HSE06@PBE predicts that the (11-20) surface of CdHgS2 (P3m1) (8.3 Å film) has a calculated E_gap of 2.24 eV. GGA-PBEsol predicts that the (11-20) surface of Ba2PCl (R-3m) (4.6 Å film) has a calculated E_gap of 1.36 eV. r²SCAN gives a (100)-oriented surface of monoclinic ordered CoGe0.5Si0.5 (P21, No. 4) (8.9 Å slab) a calculated E_gap of 0.00 eV. GGA-PBEsol predicts that a (11-20)-oriented surface of hexagonal Y2In (P63/mmc, No. 194) (5.3 Å slab) has a calculated E_gap of 0.00 eV. r²SCAN gives a (001)-oriented surface of tetragonal TaAg (P4/nmm, No. 129) (12.1 Å slab) a calculated E_gap of 0.00 eV. GGA-PBE predicts that cubic Mg3CuO4 (Pm-3m, No. 221) has a calculated E_gap of 0.00 eV. PBEsol0 predicts that HfSiO4 (I41/amd) has a calculated E_gap of 7.89 eV. In the lab, HfSiO4 (amorphous) shows a band gap of 6.0 eV. WC gives a (010)-oriented surface of monoclinic InGaAlP3 (Cm, No. 8) (6.0 Å slab) a calculated E_gap of 0.61 eV. GGA-PBE gives a (100)-oriented surface of tetragonal TiNbO4 (P-421m, No. 113) (4.8 Å slab) a calculated E_gap of 0.00 eV. HSEsol gives a (100)-oriented surface of orthorhombic BaScO2I (Cmcm, No. 63) (12.1 Å slab) a calculated E_gap of 2.87 eV. PBE+D3(BJ) predicts that InGa2P3 (P3m1) has a calculated E_gap of 1.17 eV. DFT-LDA predicts that monoclinic NaNiO2 has a calculated E_gap of 0.00 eV. SCAN gives cubic SnPb3Se4 (Pm-3m, No. 221) a calculated E_gap of 0.00 eV. PBE0@PBE predicts that a (100)-oriented surface of tetragonal ZrO2 (P42/nmc, No. 137) (3.6 Å slab) has a calculated E_gap of 6.13 eV. When bulk ZrO2 (tetragonal, P42/nmc) is measured, the band gap is 5.8 eV. HSE predicts that the (010) surface of TiO2 (Pnma) (7.5 Å film) has a calculated E_gap of 4.88 eV. Experiment gives TiO2 (TiO2(B)) a band gap of 3.0 eV (n-type). PBE+D3(BJ) predicts that a 2D sheet of beta-InSe (1 layer thick) has a calculated E_gap of 1.68 eV. When InSe (P63/mmc) is measured, the band gap is 1.34 eV (as the energy of the lowest free exciton, at 17 K, by optical absorption, on a single crystal).